Calculated properties

khatyrkite (CuAl₂) was studied in DFT (r2SCAN), where its B0 equals 115 GPa. Measurements on CuAl2 (I4/mcm) find a bulk modulus of 117 GPa (powder, equation of state fit). Zr₂SnC MAX phase was studied in BEEF-vdW, where its B0 equals 129 GPa. portlandite (Ca(OH)₂) was studied in DFT (PBE), where its B0 equals 28 GPa. Measurements on it find a bulk modulus of 32.2 GPa (single crystal, Brillouin scattering). orthorhombic CdSb (space group Pbca) was studied in DFT (PBEsol), where its B0 equals 48 GPa. cubic Zr₃Al (space group Pm-3m) was studied in DFT (PBE), where its B0 equals 100 GPa. K2SO4 (space group Pnma) was studied in rVV10, where its B0 equals 37 GPa. Within optB88-vdW, B2 MgAg is found to have a B0 of 68 GPa. As measured, MgAg (Pm-3m) has a bulk modulus of 67.6 GPa (beta', single crystal, 150 K, from single-crystal elastic constants). orthorhombic CaZn₂ (space group Imma) was studied in LAK, where its B0 equals 47 GPa. LiAlSi2O6 (space group C2/c) was studied in r2SCAN+D3, where its B0 equals 151 GPa. Experiment gives it a bulk modulus of 117 GPa (spodumene, Reuss average from single-crystal elastic constants). Within DFT-LDA, L12 ZrRh₃ is found to have a B0 of 256 GPa. Within BEEF-vdW, benitoite-type BaTiSi₃O₉ is found to have a B0 of 107 GPa. Measurements on it find a bulk modulus of 117.9 GPa (benitoite, low-pressure hexagonal, single crystal, single-crystal X-ray diffraction compression). Within r2SCAN0, cubic RbCaF₃ is found to have a B0 of 57 GPa. As measured, it has a bulk modulus of 50 GPa (295 K, high-pressure neutron powder diffraction). Within PET-MAD, Reuss's bound at 300 K, on a structure that the potential relaxed and DFT didn't, α-WB (space group I4₁/amd) is found to have a B0 of 275 GPa. In experiments on it, the bulk modulus is 381 GPa (powder, radial X-ray diffraction in a diamond anvil cell to 36 GPa). orthorhombic LaGaO₃ was studied in rVV10, under hydrostatic pressure, where its B0 equals 153 GPa. In experiments on it, the bulk modulus is 165 GPa (second-order Birch-Murnaghan fit to published V-P data). hauerite (MnS2) (space group Pa-3) was studied in revTPSS, where its B0 equals 57 GPa. Experimentally, it has a bulk modulus of 76 GPa (hauerite, static compression). tetragonal YCrO₄ (space group I4₁/amd) was studied in HSEsol, where its B0 equals 144 GPa. Experiment gives it a bulk modulus of 136 GPa (zircon, powder, 300 K, high-pressure XRD). Within HSE06+D3, skutterudite CeFe₄P₁₂ is found to have a B0 of 181 GPa. Measurements on CeFe4P12 (Im-3) find a bulk modulus of 162 GPa (filled skutterudite, high-pressure X-ray diffraction). Within HSEsol, orthorhombic perovskite NdScO₃ is found to have a B0 of 185 GPa. Within r2SCAN+D3, orthorhombic Bi₂ZnB₂O₇ (space group Pba2) is found to have a B0 of 109 GPa. Within PBE+D3, hcp Y is found to have a B0 of 42 GPa. In experiments on Y (P63/mmc), the bulk modulus is 41.2 GPa (CRC Handbook value). chalcopyrite CuInSe₂ (space group I-42d) was studied in DFT (PBE), where its B0 equals 53 GPa. Experiment gives CuInSe2 (I-42d) a bulk modulus of 72 GPa (X-ray diffraction in a diamond anvil cell). dolomite CaMg(CO₃)₂ (space group R-3) was studied in r2SCAN+rVV10, where its B0 equals 103 GPa. In experiments on it, the bulk modulus is 94.9 GPa (dolomite, single crystal, 298 K, adiabatic). rock-salt ZrN (space group Fm-3m) was studied in rev-vdW-DF2, where its B0 equals 260 GPa. Experimentally, ZrN (Fm-3m) has a bulk modulus of 216 GPa (single crystal, from measured single-crystal elastic constants). gamma TiAl was studied in optB86b-vdW, where its B0 equals 118 GPa. Experimentally, TiAl (γ, P4/mmm) has a bulk modulus of 110 GPa (298 K). Within optB86b-vdW, orthorhombic BaZnF₄ (space group Cmc2₁) is found to have a B0 of 59 GPa. Within r2SCANh, LaRu4Sb12 (space group Im-3) is found to have a B0 of 109 GPa. In the lab, it shows a bulk modulus of 98 GPa. Within MS2, hcp Zn is found to have a B0 of 87 GPa. Experimentally, it has a bulk modulus of 61.459 GPa (isothermal). hcp Co (space group P6₃/mmc) was studied in r2SCAN, Reuss's bound at 300 K, where its B0 equals 213 GPa. In the lab, it shows a bulk modulus of 191.4 GPa (isothermal). rhombohedral PdCrO₂ (space group R-3m) was studied in r2SCANh, Reuss's bound, as under hydrostatic pressure, where its B0 equals 184 GPa. Within r2SCAN+rVV10, siderite (FeCO₃) (space group R-3c) is found to have a B0 of 131 GPa. In the lab, FeCO3 (R-3c) shows a bulk modulus of 123.7 GPa (siderite, adiabatic). γ-Ge₃N₄ was studied in MS2, where its B0 equals 253 GPa. In experiments on it, the bulk modulus is 296 GPa (γ). diamond (C) was studied in optB88-vdW, where its B0 equals 431 GPa. Experimentally, it has a bulk modulus of 443 GPa (diamond).